compound  space group  case  measured  functional  remark  result
a-HfO₂ (6.7 OH/nm²)  -  H2O adsorbed on a full inhibitor layer of butanethiol (bound by BuSH + OH* → C4H9S* + H2O; 3.3 per nm²), lateral cell area: 1.19 nm²  -  transition-state theory on ωB97M-V//r2SCAN+rVV10  r2SCAN+rVV10 missed its lab check on layers' densities and losses; one patch of a glass that a learned potential made  Arrhenius E_des for intact molecular desorption at 250 °C 0.58 eV; base-10 logarithm of the rate constant for desorption of the intact molecule in s⁻¹ at 150 °C 9.3; base-10 logarithm of the rate constant for desorption of the intact molecule in s⁻¹ at 250 °C 10.6; base-10 logarithm of the rate constant for desorption of the intact molecule in s⁻¹ at 350 °C 11.5; base-10 logarithm of the rate constant for desorption of the intact molecule in s⁻¹ at 450 °C 12.1
amorphous InGaZnO4 of low density (5.24 g/cm³)  -  Zn atom (bonded to 4 O; 2.62 Å from the defect) at an O vacancy holding one H (charge +1; as H on metal; the missing O was bonded to 2 Ga and 1 Zn; nearest metals Ga at 1.8 Å, Ga at 1.9 Å, Zn at 2.6 Å, Zn at 3.0 Å and Zn at 3.2 Å)  -  LAK on r2SCAN geometries  such values missed their lab check; a learned potential made the glass  C_Q (e²qQ/h) of ⁶⁷Zn -38.0 MHz
otherwise hydrogen-saturated 2×1 silicon (001) surface  -  band of the Ge-H stretch of GeH bonded to two Si (one mode per cell) at the reacting site after the step Cl* + H* → HCl(g) (with both atoms from the first of two neighbouring top atoms that aren't dimerised (SiH-Cl and GeH-H); each site atom also has an outer H), lateral cell size 2.4 nm²  -  rev-vdW-DF2  the product may have lower forms  harmonic wavenumber 1973 cm-1
hexagonal Zr₅CuBi₃ intermetallic  P6₃/mcm  r2SCAN-relaxed structure  -  r2SCAN+SOC + Boltzmann transport with a constant mean free path  not checked against measurements  transverse ordinary magnetoresistance Δρ/ρ_0 (three-axis mean, B × mean free path = 100 T·nm) 2.9 %; transverse ordinary magnetoresistance Δρ/ρ_0 (three-axis mean, B × mean free path = 1000 T·nm) 56 %; longitudinal orbital MR ratio [ρ(B) − ρ(0)]/ρ(0) at Bℓ = 100 T nm, three-axis mean 1.2 %; longitudinal orbital MR ratio [ρ(B) − ρ(0)]/ρ(0) at Bℓ = 1000 T nm, three-axis mean 18 %
missing oxygen atom in amorphous Ga-Zn oxide with an Ga-to-Zn atomic ratio of 1:5  -  N = 150 atoms, sample 6  -  DFT-r2SCAN  a learned potential made the glass; not checked against measurements  average relative energy across all O sites, each only locally relaxed, with the most stable configuration found as zero, charge +2 1.33 eV; standard deviation of the energy among all O sites at charge state +2 after local relaxation only 0.62 eV
c-boron nitride  -  Ru substituting for B (Ru_B)  -  G₀W₀@r2SCAN + r2SCAN relaxation energies  less sure for a partly filled d or f shell; the host's gap may be too narrow; not converged with the cell's size; not checked against measurements  (0/1+) level relative to the valence band maximum 3.75 eV
a-InGaZnO (In:Ga:Zn = 2:2:1)  -  Ga atom (with a share of the trapped electrons; neighbours O at 1.92, 1.95 and 2.05 Å; nearest metal In at 2.72 Å; 3.22 Å from the defect) at interstitial H (charge -1; as a hydroxyl; nearest metals Zn at 2.6 Å, In at 2.7 Å, In at 2.8 Å, In at 3.0 Å and Ga at 3.2 Å)  -  HSE06 ΔSCF on r2SCAN geometries  not checked against measurements; a learned potential made the glass; metals trap two of the electrons, and in HSE06 such forms are almost never as stable as charge +1; includes a lasting rearrangement of the glass; without the cell's charged background, about 0.2 eV higher per unit of positive charge  core-electron binding energy shift ΔCEBE of Ga 2p from the Ga mean in the defect-free film -0.63 eV
O-terminated TiN(111) (1 ML of O on the sites of the next N layer, with H on one third of the O atoms)  -  Cl atom (bonded to Mo, and to Ti of the surface; accepting an H bond from O; one of 2 alike) of intact adsorbed MoCl5, adsorbed at a surface density of 1.08 × 10¹⁴ per cm²  -  PBEsol ΔSCF on r2SCAN+rVV10 geometries  its lab check passed, but had no case like this; an idealized termination; may be in another magnetic state; a bond of the surface opens  Cl 2p3/2 binding energy (referenced to the Fermi level, calibrated to one measured line) 197.98 eV
a-SiO₂ (4.1 OH/nm²)  -  reaction O-H* + Mo(cht)(CO)3 → O-Mo(CO)3(cht·H)* (Mo(cht)(CO)3 = tricarbonyl(cycloheptatriene)molybdenum) at a full inhibitor layer of bis(dimethylamino)dimethylsilane (bound by SiMe2(NMe2)2 + H* → SiC4H12N* + C2H7N; 2.1 per nm²), less one molecule per cell,, 1.45 nm² supercell, gas pressure 10 Pa  -  transition-state theory on rev-vdW-DF2//r2SCAN+rVV10  not checked against measurements; a lower path may exist; one patch of a glass that a learned potential made; the reference layer relaxed to a lower form; the slab has a lower form; with estimated vibrations  Arrhenius activation energy referenced to the adsorbed state at 250 °C 1.48 eV; log10 of the first-order rate constant for reaction of the adsorbed species, in s⁻¹, at 250 °C -1.7; log10 k_r (reverse reaction, k_r in s⁻¹) at 250 °C 5.5; base-10 logarithm of the per-site forward rate in s⁻¹ at 250 °C, assuming no reverse reaction -9.6
β-Si₃N₄(0001) with OH and NH coverages of 6.0 and 6.0 nm⁻²  -  etch step (*N)2(*NH)Si(OH) + HF(g) → (*N)2SiF(OH)···*NH2 (HF adding across the Si-N back bond (to *NH)), periodic slab with a lateral area of 1.50 nm²  -  RPBE//r2SCAN+rVV10  not checked against measurements; the surface is metastable, as it has a lower form  pre-reaction adsorption energy (negative = favorable) -0.27 eV; product energy relative to the separated reactants 0.96 eV
cubic RbBi₂ intermetallic  Fd3̄m  -  a = 9.586 Å (cubic MgCu2-type Laves phase, time-of-flight neutron powder diffraction)  DFT-r2SCAN  without dispersion, so weakly bound layers or chains may lie too far apart  a 9.622 Å
a-InGaZnO (In:Ga:Zn = 3:1:2)  -  O atom (bonded to 2 In, 1 Ga and 1 Zn at 1.86 to 2.20 Å), pristine structure from quench run 2  -  LAK on r2SCAN geometries  such values missed their lab check; a learned potential made the glass  nuclear quadrupole coupling constant C_Q of ¹⁷O -2.24 MHz